Calculated properties

formula; space group; system; functional; remark; result; expt.
rhombohedral ordered ZnS0.125Te0.875; R3m; -; DFT-HSE06; -; "computed widest band gap in the vicinity of the Fermi level 1.488 eV; computed energy of the lowest unoccupied state relative to the highest occupied state 1.488 eV"; -
monoclinic ordered Sr2PCl0.5Br0.5; P2/m; Ag on the Sr site (next to 1 Br, 2 Cl and 3 P), substituted fraction x = 1/16; HSE12s; -; "computed widest band gap in the vicinity of the Fermi level 1.669 eV; computed energy of the lowest unoccupied state relative to the highest occupied state 0.000 eV; net spin magnetisation per cell 1 μB; maximum local spin moment 0.196 μB"; -
R-phase BiFeO3; -; Y on the Bi site, substituted fraction x = 1/8; DFT-HSE06; -; "computed widest band gap in the vicinity of the Fermi level 3.401 eV; computed energy of the lowest unoccupied state relative to the highest occupied state 3.401 eV; net spin magnetisation per cell 0.000 μB; maximum local spin moment 4.093 μB"; -
monoclinic TlHfS2F; P21/m; -; DD-RSH-CAM; -; "computed widest band gap in the vicinity of the Fermi level 2.604 eV; computed energy of the lowest unoccupied state relative to the highest occupied state 2.604 eV"; -
hexagonal LiNbO2; P63/mmc; Se on the O site, substituted fraction x = 1/16; DD-PBE0; -; "computed widest band gap in the vicinity of the Fermi level 2.181 eV; computed energy of the lowest unoccupied state relative to the highest occupied state 2.181 eV"; -
rhombohedral KLi6BiO6; R-3m; neutral vacancy on the Li sublattice, simulation box of 28 atoms; HSE12s; -; "computed widest band gap in the vicinity of the Fermi level 2.768 eV; computed energy of the lowest unoccupied state relative to the highest occupied state 0.000 eV; net spin magnetisation per cell 1 μB; maximum local spin moment 0.177 μB"; -
tetragonal ordered In0.4Ga0.6N; I-4m2; P on the N site (site 2 of 3), substituted fraction x = 1/25; DFT (LDA); -; "computed widest band gap in the vicinity of the Fermi level 0.445 eV; computed energy of the lowest unoccupied state relative to the highest occupied state 0.445 eV"; In0.4Ga0.6N (alloy, P63mc): band gap = 2.05 eV (film, optical transmission)
trigonal SrPtWO6; P312; neutral interstitial He, simulation box of 27 atoms; HISS; -; "computed widest band gap in the vicinity of the Fermi level 4.302 eV; computed energy of the lowest unoccupied state relative to the highest occupied state 4.302 eV"; -
tetragonal ordered Hf0.5Zr0.25Ti0.25O2; P-42m; vanadium on the Ti site, substituted fraction x = 1/4; DFT-HSE06; -; "computed widest band gap in the vicinity of the Fermi level 2.766 eV; computed energy of the lowest unoccupied state relative to the highest occupied state 2.766 eV; net spin magnetisation per cell 1 μB; maximum local spin moment 0.828 μB"; -
ordered WS1.4Se0.6; -; Sb on the S site (site 3 of 7) in a sheet, substituted fraction x = 1/14; DFT-HSE06; -; "computed widest band gap in the vicinity of the Fermi level 1.756 eV; computed energy of the lowest unoccupied state relative to the highest occupied state 0.420 eV; net spin magnetisation per cell 1 μB; maximum local spin moment 0.186 μB"; -
In2GaAlP4; Pm; Ge substituting for P (site 3 of 8), 1 in 16; DFT-r2SCAN; -; "computed widest band gap in the vicinity of the Fermi level 1.109 eV; computed energy of the lowest unoccupied state relative to the highest occupied state 0.000 eV"; undoped Al0.25Ga0.25In0.5P (alloy, F-43m): band gap = 2.25 eV (disordered alloy, at direct-indirect crossover composition)
monoclinic KAgCdS2; P2/c; neutral Cd self-interstitial, simulation box of 30 atoms; DFT-HSE06; -; "computed widest band gap in the vicinity of the Fermi level 1.526 eV; computed energy of the lowest unoccupied state relative to the highest occupied state 1.526 eV"; undoped KAgCdS2 (alloy, P-3m1): band gap = 1.92 eV (diffuse reflectance)
tetragonal ordered In0.25Al0.75As0.5Sb0.5; P-4m2; -; DFT-HSE06; -; "computed widest band gap in the vicinity of the Fermi level 1.566 eV; computed energy of the lowest unoccupied state relative to the highest occupied state 1.566 eV"; -
Mg2Cd3Zn3S8; Pm; -; DFT-r2SCAN; -; "computed widest band gap in the vicinity of the Fermi level 2.267 eV; computed energy of the lowest unoccupied state relative to the highest occupied state 2.267 eV"; -
orthorhombic K2Te3; Pnma; Rb on the K site, substituted fraction x = 1/24; LC-ωPBE; -; "computed widest band gap in the vicinity of the Fermi level 6.077 eV; computed energy of the lowest unoccupied state relative to the highest occupied state 6.077 eV"; -
ZnSO4; Pnma; As substituting for O (site 2 of 3), 6.25% As; GW (G0W0 from r²SCAN); doubtful; computed widest band gap in the vicinity of the Fermi level 3.006 eV; -